Calculated properties

[DFT (LDA)] CsNaMgSe₂ (P-4m2): mh* (harmonic average over directions) = 1.152 m_0
[rVV10] MnCl₂ (C2/m): net magnetization = 0.0 μB per atom
[DFT-PBE] TiNbO₄ (Cmmm): average DOS within approximately ±0.2 eV of the Fermi level = 0.562 states/eV per atom
[LDA (VWN)] NbMoCo₆ (P-6m2), -1.5% uniaxial strain along [0001] (remark: doubtful): net magnetization = 0.0 μB per atom
[PET-OMat-S (machine-learned potential)] AuCrTe₂ (P-3m1): volume per atom = 24 A^3/atom
[DFT (LDA)] RuCo3Si4 (R3): average DOS within approximately ±0.2 eV of the Fermi level = 0.731 states/eV per atom, highest spin moment of any atom = 0.000 μB
[SCAN] Ru₄HgPb (P-6m2) (remark: doubtful): net magnetization = 0.7 μB per atom
[revTPSS] Pd: volume per atom = 15 A^3/atom [experiment: volume 14.75 Å³/atom (diffraction)]
[DFT-HSE06] Cs₂ClBr (P4/mmm), +2.4% biaxial strain in the (001) plane: computed minimum direct band gap = 5.790 eV
[PET-MAD-S 1.6 (machine-learned potential)] B2Te5 (I4/m): lowest zone-center optical phonon frequency (negative if imaginary) = 85.02 cm-1
[MACE-MPA-0 (machine-learned potential)] Pt₃Al (Pm-3m): shear modulus (VRH average) = 86.42 GPa, Hill Young's modulus EH = 230.8 GPa, single-crystal elastic constant C11 = 308.3 GPa, single-crystal elastic constant C12 = 196.2 GPa, single-crystal elastic constant C44 = 115.5 GPa, ν (Hill average) = 0.335
[DFT-r2SCAN] MgCdSe₂ (R3m), -1% biaxial strain in the (10-10) plane: volume per atom = 27 A^3/atom